DFT results

KNaZn2F6 [Fm-3m], -3% uniaxial strain along [001] / DFT-PBE / cell volume per atom 13.6 Å³/atom
SnSi2CGe2 [Cm] / DFT-PBE / cell volume per atom 19.3 Å³/atom
NbAlO4 [P-4m2] / DFT-PBE / cell volume per atom 10.1 Å³/atom
Cu [Fm-3m] / DFT (LDA) / cell volume per atom 10.9 Å³/atom [observed: volume = 11.58 Å³/atom (diffraction)]
Ge5Si [Imm2], (001) plane strained biaxially by -0.75% / GFN1-xTB (tight binding) / cell volume per atom 23.8 Å³/atom
CuAu-ordered InGaP2 [P-4m2], -1% biaxial strain in the (001) plane / DFT (LDA) / cell volume per atom 21.8 Å³/atom
ZnSr2N2 [I4/mmm], (100) plane strained biaxially by +1% / DFT-PBEsol / cell volume per atom 18.9 Å³/atom [observed: unstrained ZnSr2N2 (I4/mmm): volume = 19.24 Å³/atom (diffraction)]
CaF2-type CoSi2, (001) plane strained biaxially by -0.8% / vdW-DF2 / cell volume per atom 13.7 Å³/atom [observed: unstrained CoSi2 (Fm-3m): volume = 12.87 Å³/atom (diffraction)]
NaMoS3 [Pm-3m] / rSCAN / cell volume per atom 21.0 Å³/atom
Sn2CuAu [P-3m1] / PET-MAD-S 1.6 (machine-learned potential) / cell volume per atom 20.7 Å³/atom
vacancy-ordered double perovskite HfCs2Cl6, (110) plane strained biaxially by +3% / PET-OMat-S+D3(BJ) (machine-learned potential) / cell volume per atom 32.7 Å³/atom
alpha-SnCsBr3, (111) plane strained biaxially by +1.2% / DFT-PBEsol / cell volume per atom 38.4 Å³/atom
wilkmanite (Ni3Se4), (010) plane strained biaxially by +4.5% / BLYP / cell volume per atom 19.8 Å³/atom [observed: unstrained Ni3Se4 (C2/m): volume = 16.79 Å³/atom (diffraction)]
ordered Ta0.5Nb0.5N [P2/m] / PET-OMat-S (machine-learned potential) / cell volume per atom 11.0 Å³/atom
IrAgCuIn [Pmmm] / vdW-DF-cx / cell volume per atom 15.6 Å³/atom
Co8FeNb3 [P63mc] / DFT-PBE / cell volume per atom 12.4 Å³/atom
C14 Zn2Ti, (0001) plane strained biaxially by +1.5% / PET-OMat-S (machine-learned potential) / cell volume per atom 15.5 Å³/atom [observed: unstrained Zn2Ti (P63/mmc): volume = 15.19 Å³/atom (diffraction)]
ordered Nb0.5Ta0.5SSe [P3m1], (0001) plane strained biaxially by -3% / PBE+D3(BJ) / cell volume per atom 19.0 Å³/atom
ordered Sn0.5Si0.5O2 [Pmn21], (001) plane strained biaxially by +2.4% / rigid-ion Morse (force field) / cell volume per atom 10.4 Å³/atom
NiPt3Si4 [Pm] / PET-OMAD-S (machine-learned potential) / cell volume per atom 14.1 Å³/atom
perovskite CdCsF3, (001) plane strained biaxially by -2% / PET-OMat-S (machine-learned potential) / cell volume per atom 18.5 Å³/atom
InCdAgSb2 [Cmc21] / PET-MAD-S 1.6 (machine-learned potential) (remark: doubtful: it relaxed to a cell whose proportions differ from the given one's by over 8%) / cell volume per atom 26.9 Å³/atom
Nb5TaHfN7 [Cm] / DFT-PBEsol / cell volume per atom 10.7 Å³/atom
ordered Hf0.5Ti0.5Ge [P21/m] / PET-MAD-S 1.6 (machine-learned potential) / cell volume per atom 17.2 Å³/atom